Computed values

[r2SCAN meta-GGA] VRe₅B₃ in No. 42: magnetic moment per atom = 0.00 μB per atom
[r2SCAN meta-GGA] CaNiGeH in No. 129: heat of formation = -0.57 eV per atom
[r2SCAN+rVV10] ZrCl in P-43m: cell volume per atom = 18.8 Å³ per atom; vs experiment: ZrCl (R-3m): volume = 22.37 Å³/atom (diffraction)
[r2SCAN meta-GGA] NiCN₂ in No. 166: maximum local magnetic moment = 1.50 μ_B, saturation magnetization = 0.00 T, min(E_non-FM) − EFM = -117.4 meV per magnetic atom
[r2SCAN meta-GGA] GdLuGe in Pnma: density = 8.97 g/cm³, energy relative to competing phases = -16 meV/atom, cohesive energy = 4.87 eV per atom, D(EF) = 0.30 per eV per atom
[r2SCAN meta-GGA] Rb2AuAs in P3121: heat of formation = -0.56 eV per atom
[r2SCAN meta-GGA] Th6MgZnC2 in Fm-3m: density = 9.52 g/cm³, energy relative to competing phases = 65 meV/atom, cohesive energy = 5.57 eV per atom, D(EF) = 0.66 per eV per atom
[PBEsol, quasi-harmonic to first order] RbNa₂HoBr₆ in No. 5: orientationally averaged linear TEC α at T = 300 K (GGA-PBEsol) = 38.7 ×10⁻⁶ K⁻¹, Grüneisen γ (PBEsol, 300 K) = 0.98, PBEsol temperature derivative of pressure at constant volume at 300 K = 1.07 MPa/K
[HSE06 hybrid DFT] LiCuSe in No. 62: computed VBM–CBM gap = 1.94 eV
[r2SCAN+U+rVV10] Na₃Cu₂V₃F₂₂ in No. 2: cell volume per atom = 12.5 Å³ per atom
[r2SCAN meta-GGA] Fe₄Co₅Ge₃ in No. 119: density = 8.85 g/cm³, energy relative to competing phases = 5 meV/atom, cohesive energy = 4.67 eV per atom, D(EF) = 0.22 per eV per atom
[HSE06 hybrid DFT] NaAlS2 in R-3m: cell volume per atom = 17.9 Å³ per atom
[r2SCAN+U] Gd₂CrO₄ in No. 64: density = 7.67 g/cm³, energy relative to competing phases = 80 meV/atom
[r2SCAN meta-GGA] CsLaCdTe₃ in No. 63: cell volume per atom = 41.0 Å³ per atom; vs experiment: volume = 39.28 Å³/atom (293 K, diffraction)
[r2SCAN+U] MgMn₂O₄ in No. 74: maximum local magnetic moment = 3.92 μ_B, saturation magnetization = 0.00 T, min(E_non-FM) − EFM = -13 meV per magnetic atom; vs experiment: MgMn2O4 (phase not stated): saturation moment per atom = 0.029 μB (4.2 K, approximate)
[HSEsol] CsAlTe2 in I-42d: computed direct gap Eg^dir = 3.03 eV, density = 4.48 g/cm³, energy relative to competing phases = 56 meV/atom
[r2SCAN+rVV10] KMn₄Sb₃ in No. 123: heat of formation = -0.31 eV per atom
[r2SCANh] LiBaIn₂Cl₅ in No. 111: heat of formation = -1.76 eV per atom
[r2SCAN+U] CsVO₃ in No. 57: heat of formation = -2.44 eV per atom
[HSE06 hybrid DFT] LBO (LiB₃O₅): cell volume per atom = 8.9 Å³ per atom; vs experiment: volume = 9.06 Å³/atom (298 K, diffraction)
[r2SCAN meta-GGA] MgFeVO₅ in No. 15: computed direct gap Eg^dir = 1.22 eV
[DFT (PBE)] MgIrPdAl in F-43m: density = 9.91 g/cm³, energy relative to competing phases = 87 meV/atom, cohesive energy = 4.73 eV per atom, D(EF) = 0.37 per eV per atom
[r2SCAN meta-GGA] UW₂B₆ in No. 166 (remark: the magnetic order is undecided): magnetic moment per atom = 0.12 μB per atom
[r2SCAN meta-GGA] WCoP in No. 62: heat of formation = -0.37 eV per atom
[r2SCAN meta-GGA] SrAg₄Sb₂ in No. 166: cell volume per atom = 23.6 Å³ per atom; vs experiment: volume = 23.19 Å³/atom (295 K, diffraction)
[r2SCAN meta-GGA] NiOsB in Pnma: magnetic moment per atom = 0.00 μB per atom
[r2SCAN meta-GGA] Rb3CrS4 in P-421c: saturation magnetization = 0.00 T
[r2SCAN meta-GGA] LuAu₂Zn in No. 225: density = 14.14 g/cm³, energy relative to competing phases = 56 meV/atom, cohesive energy = 3.81 eV per atom, D(EF) = 0.41 per eV per atom
[r2SCAN meta-GGA] LiSr2Mg in Fm-3m: magnetic moment per atom = 0.00 μB per atom
[r2SCAN meta-GGA] VWC₂ in No. 160: magnetic moment per atom = 0.00 μB per atom
[r2SCAN+rVV10] KTaSe₃ in No. 12, NM calculation: B0 = 32 GPa
[r2SCAN meta-GGA] ZrCuAl in No. 74: B0 = 127 GPa